DFT results

crystal, method, computed band gap [eV], observed
rutile-type zirconia, LAK, 4.2, ZrO2 (P21/c): band gap = 5.5 eV